r²SCAN+U predicts that CoLa4LiO8 in C2/m has an average volume per atom of 12.9 Å³ per atom. DFT (PBE) gives Ta2Eu3O3N4 in I4/mmm a formation energy from the elements of -1.88 eV/atom. r²SCAN+rVV10 gives Hf5Sn2Se12 in C2/m a net magnetization of 0.00 μB/atom. DFT (PBEsol) gives SnCdTl2Te4 in I-42m a formation energy from the elements of -0.26 eV/atom. r2SCAN meta-GGA predicts that Lu3MgH4 in P4/mmm has a computed bandgap of 0.00 eV. r2SCAN meta-GGA gives Rb2Pt3Te4 in R-3m a net magnetization of 0.00 μB/atom. HSE06 hybrid DFT predicts that CuBaSeF in Cmme has a net magnetization of 0.00 μB/atom. r2SCAN meta-GGA predicts that LuBiO4 in P-1 has a formation energy from the elements of -2.18 eV/atom. As measured, SrNiF6 (R-3m) has a volume of 12.02 Å³/atom (diffraction). r²SCAN+U predicts that SrNiF6 in R-3m has an average volume per atom of 12.1 Å³ per atom. HSEsol predicts that CsPbBr3 (cesium lead tribromide) in C2/m has a formation energy from the elements of -1.38 eV/atom. r2SCAN meta-GGA gives Co6Fe11Th2 in R-3m an average volume per atom of 13.7 Å³ per atom. In experiments on VF3 (R-3c), the density is 3.363 g/cm³ (292 K). r²SCAN+U predicts that VF3 in Pnma has a density ρ of 3.49 g/cc and an energy above the convex hull of competing phases of -126 meV per atom. RPBE against the same mixture gives Hf3MnN3 in P4/mmm (compare: mixture) a ΔE_RPBE vs. competing-phase mixture of -4 meV per atom. DFT (PBE) gives Mo3Sn2F13 in P-1 a net magnetization of 0.00 μB/atom. DFT (PBE) gives ordered NaI0.25Cl0.75 in Cmcm a formation energy from the elements of -1.65 eV/atom. r2SCAN meta-GGA predicts that Ni4ScP2 in P4_2/mnm has a compression modulus of 194 GPa. r²SCAN+rVV10 gives TlTaKrCl6 in F-43m a density ρ of 4.53 g/cc, an energy above the convex hull of competing phases of 22 meV per atom and an E_coh per atom of 3.48 eV/atom. HSE06 hybrid DFT predicts that MoTeO6 in R-3 has a computed minimum direct energy gap of 3.39 eV. Experimentally, Ce2O3 (P-3m1) has a formation enthalpy of -1796.2 kJ/mol (298 K). r2SCAN meta-GGA gives hexagonal cerous oxide a formation energy from the elements of -3.63 eV/atom. r2SCAN meta-GGA predicts that InAlF6 in P21/c has a density ρ of 4.12 g/cc, an energy above the convex hull of competing phases of 3 meV per atom and an E_coh per atom of 4.74 eV/atom. r2SCAN meta-GGA predicts that FeNaK2O2 in Ibam has a largest local moment of 2.55 μ_B, a magnetization of 0.00 T and an energy change from FM to the most stable non-FM ordering of -59 meV per magnetic atom. Measurements on MnCo2Si (Fm-3m) find a saturation moment per atom of 1.27 μB. r2SCAN meta-GGA gives full-Heusler MnCo2Si a net magnetization of 1.25 μB/atom. In the lab, MnO(OH) (Pnma) shows a volume of 8.72 Å³/atom (diffraction). r²SCAN+U predicts that MnO(OH) (manganese(III) oxyhydroxide) in Pmn2_1 has an average volume per atom of 8.5 Å³ per atom. r2SCAN meta-GGA gives InNbP2O8 in C2/m a formation energy from the elements of -2.35 eV/atom.